{"formula": "Ni5SiAs", "sg": "P4/mmm", "case": "+1% uniaxial strain along [001], other dimensions held", "xc": "PBEsol", "lowest zone-centre optic mode frequency (negative when imaginary) [cm^-1]": 145.8}
{"formula": "Hf2ZrRh", "sg": "P4/mmm", "xc": "r²SCAN", "lattice parameter a [angstrom]": 3.279, "lattice parameter c [angstrom]": 7.353, "theoretical density [g cm⁻³]": 11.58, "average distance from each atom to its closest neighbor [angstrom]": 2.890, "shortest Zr nearest-neighbour distance [angstrom]": 3.114, "largest Zr–ligand distance in the first coordination shell [angstrom]": 3.676}
{"formula": "Li2Sc2STe3", "sg": "C2", "xc": "MACE-MPA-0 (machine-learned potential)", "polycrystalline shear modulus in the Voigt-Reuss-Hill approximation [GPa]": 7.26, "Hill-averaged Young's modulus [GPa]": 19.55, "Poisson's ratio (Voigt–Reuss–Hill average)": 0.345, "vL (polycrystal) [km s⁻¹]": 2.992, "speed of sound (shear waves, polycrystal) [km s⁻¹]": 1.454, "elastic-constant Debye temperature TD [K]": 154.3}
{"formula": "ordered Cs₀.₂₅Rb₀.₇₅AsH", "sg": "P1", "xc": "PBEsol", "remark": "doubtful: it relaxed to a cell whose proportions differ from the given one's by over 8%", "V/N [Å³ per atom]": 25.6}
{"formula": "TaAgNi₂", "sg": "I4/mmm", "xc": "PBEsol", "single-crystal elastic constant C13 [GPa]": 206.6, "single-crystal elastic constant C33 [GPa]": 228.6, "single-crystal elastic constant C44 [GPa]": 117.8, "Poisson's ratio (Voigt–Reuss–Hill average)": 0.391, "vL (polycrystal) [km s⁻¹]": 4.722, "speed of sound (shear waves, polycrystal) [km s⁻¹]": 1.995}
{"formula": "Al₂GaN₂As", "sg": "P3m1", "xc": "HSE06", "calculated Eg [eV]": 0.00}
{"formula": "InAsO4", "sg": "C2221", "xc": "r²SCAN", "calculated Eg [eV]": 3.07}
{"formula": "CaCu₂Sn", "sg": "P4/mmm", "xc": "PET-OMat-S (machine-learned potential)", "V/N [Å³ per atom]": 19.5}
{"formula": "Be₂Al₂Si₂P₅N", "sg": "P1", "case": "uniaxially strained by -1.2% along [100]", "xc": "SevenNet-l3i5 (machine-learned potential)", "V/N [Å³ per atom]": 15.9}
{"formula": "TiZn₅", "sg": "Cmmm", "case": "constrained to the HfZn₅ lattice", "xc": "r²SCAN", "remark": "without LO-TO splitting", "highest phonon wavenumber at q = 0 (without LO–TO splitting) [cm^-1]": 244}
{"formula": "Nb2CN", "sg": "I41/amd", "xc": "r²SCAN", "DOS near EF (about ±0.2 eV) [states/eV per atom]": 0.439}
{"formula": "rutile NbO2", "sg": "P42/mnm", "xc": "r²SCAN", "theoretical density [g cm⁻³]": 5.873, "lattice parameter a [angstrom]": 4.943, "lattice parameter c [angstrom]": 2.891, "Nb-site bond length averaged over the 6 nearest neighbours [angstrom]": 2.052, "measured": "density 5.9 g/cm³ (rutile type), a = 4.82, c = 2.98 Å (C4 (rutile type))"}
{"formula": "MoIr7", "sg": "Fm-3m", "xc": "r²SCAN", "V/N [Å³ per atom]": 14.3}
{"formula": "CaSb2O6", "sg": "C2/m", "xc": "DD-RSH-CAM+SOC", "calculated Eg [eV]": 5.31, "measured": "CaSb2O6 (layered structure, P-31m): band gap 3.6 eV"}
{"formula": "Mg₂Sc₂Cu", "sg": "I4/mmm", "case": "-1.5% axial strain along [100] at fixed cross-section", "xc": "PBEsol", "DOS near EF (about ±0.2 eV) [states/eV per atom]": 0.893}
{"formula": "SrNbNO₂", "sg": "I4cm", "case": "uniaxially strained by -0.5% along [110]", "xc": "SevenNet-l3i5+D3(BJ) (machine-learned potential)", "ΔE vs. the undeformed cell [meV atom⁻¹]": 0.218, "uniaxial stress (+ tensile, − compressive) [GPa]": -1.035}
{"formula": "Pt₃Ni₂Au", "sg": "P4/mmm", "case": "pressure: 10 GPa", "xc": "r²SCAN", "remark": "doubtful; without LO-TO splitting", "highest phonon wavenumber at q = 0 (without LO–TO splitting) [cm^-1]": 264}
{"formula": "Pt₂Pd", "sg": "Fmmm", "xc": "MACE-MPA-0 (machine-learned potential)", "V/N [Å³ per atom]": 15.6}
{"formula": "Zr₃Zn", "sg": "Pmmm", "xc": "r2SCAN-L", "V/N [Å³ per atom]": 20.7}
{"formula": "AuSnAs", "sg": "P3m1", "xc": "SevenNet-l3i5 (machine-learned potential)", "lowest zone-centre optic mode frequency (negative when imaginary) [cm^-1]": 58.74}
{"formula": "Nb", "case": "uniaxially strained by -0.75% along [001]", "xc": "HSE03+SOC", "calculated Eg [eV]": 0.00, "measured": "unstrained Nb (Im-3m): band gap 0 eV (a metal, no gap)"}
{"formula": "SrMg₂SnSi", "sg": "I4mm", "xc": "PBEsol", "remark": "without LO-TO splitting", "highest phonon wavenumber at q = 0 (without LO–TO splitting) [cm^-1]": 310}
{"formula": "HfV₃C₄", "sg": "Pm3̄m", "xc": "r²SCAN", "heat of formation [eV per atom]": -0.58}
{"formula": "Sc4TiO4", "sg": "I4/m", "xc": "MS2", "remark": "doubtful: it includes the strain energy of another functional's geometry", "heat of formation [eV per atom]": -2.66}
{"formula": "TaNb₂Cr₂Mo", "sg": "Cmmm", "case": "biaxial ε∥ = -2.4%, (010) plane", "xc": "AM05", "DOS near EF (about ±0.2 eV) [states/eV per atom]": 0.776}
{"formula": "chalcopyrite ZnGeSb2", "sg": "I-42d", "xc": "r2SCAN+SOC", "remark": "doubtful: it includes the strain energy of another functional's geometry", "heat of formation [eV per atom]": -0.05}
{"formula": "Cd3HgZn2Te6", "sg": "P3m1", "case": "at 1.5 GPa", "xc": "HSE06", "calculated Eg [eV]": 1.17}
{"formula": "Ga₂B₄N₃P₃", "sg": "C222", "xc": "r²SCAN", "reciprocal of the direction-averaged inverse hole effective mass [m_e]": 0.468, "polycrystalline shear modulus in the Voigt-Reuss-Hill approximation [GPa]": 130.1, "Hill-averaged Young's modulus [GPa]": 317.7, "Poisson's ratio (Voigt–Reuss–Hill average)": 0.221, "empirical-model Hv [GPa]": 19.64}
{"formula": "CuIn₄Sb₄S", "sg": "R3m", "case": "constrained to the CdIn₄Sb₄S lattice", "xc": "HSE06", "DOS near EF (about ±0.2 eV) [states/eV per atom]": 0.450}
{"formula": "SrGa₂H₂", "sg": "P3̄m1", "xc": "HSE06", "V/N [Å³ per atom]": 15.8, "measured": "volume 15.71 Å³/atom (diffraction)"}
{"formula": "K₂CdGeS₄", "sg": "I4̄", "xc": "LDA", "reciprocal of the direction-averaged inverse hole effective mass [m_e]": 0.805, "single-crystal elastic constant C11 [GPa]": 71.95, "single-crystal elastic constant C12 [GPa]": 26.80, "single-crystal elastic constant C13 [GPa]": 23.53, "single-crystal elastic constant C33 [GPa]": 28.84}
{"formula": "YPdP", "sg": "P6₃/mmc", "case": "biaxial ε∥ = +2%, (0001) plane", "xc": "LDA", "ΔE vs. the undeformed cell [meV atom⁻¹]": 11.81, "avg. in-plane stress (+ = tension) [GPa]": 5.433}